Calculated properties

CoNiSi4 [R-3m, #166], +2% biaxial strain parallel to (10-10)
functional: DFT-PBE
average DOS within approximately ±0.4 eV of the Fermi level: 0.218 states/eV per atom

Ba3O9Sn2Zr [P4/mmm, #123], at p = 8 GPa
functional: rigid-ion Morse (force field)
cell volume per atom: 13.7 Å³/atom

Ba2O9SrZr3 [Cmmm, #65]
functional: DFT-PBE
formation energy from the elements: -3.27 eV atom⁻¹

Ag3AsCa3P2 [P-62c, #190]
functional: PET-OMat-S (machine-learned potential)
modulus of rigidity (Hill average): 37.98 GPa
Young's modulus (Voigt–Reuss–Hill average): 95.08 GPa
highest Gamma-point phonon wavenumber of the calculated cell: 252.5 cm-1
E − E(P-62m order, 67% unlike pairs): 5.481 meV/atom
νH: 0.252
longitudinal sound speed in the polycrystalline material: 4.709 km s⁻¹

GaInTe3 [R32, #155]
functional: DFT (r2SCAN)
formation energy from the elements: -0.24 eV atom⁻¹

HfN2V [P4/mmm, #123]
functional: MACE-MPA-0 (machine-learned potential)
remark: not the ground state
cell volume per atom: 10.5 Å³/atom

BGaP2 [R3m, #160], -2% biaxial strain parallel to (0001)
functional: HSE06@PBE
calculated bandgap energy: 0.84 eV

ordered BaZr0.5Ti0.5O3 [Fm-3m, #225]
functional: DFT (r2SCAN)
calculated lowest direct band-gap energy E_dir: 2.808 eV

ordered Mg0.25Cd0.25Zn0.5O [Amm2, #38], +2.4% biaxial strain parallel to (001)
functional: PBEsol+D3
cell volume per atom: 13.4 Å³/atom

Cd2ClP, sheet, uniaxial strain of +1.6% in the sheet plane, transverse to the shortest primitive vector
functional: PBE+D3
remark: doubtful
CBM depth below vacuum: 4.37 eV

AgKO [I4/mmm, #139]
functional: DFT (r2SCAN)
cell volume per atom: 22.0 Å³/atom
observed: volume = 22.40 Å³/atom (diffraction)

LaMn2O6Y [P-3m1, #164]
functional: PBE+U
net spin moment: 0.80 μ_B/atom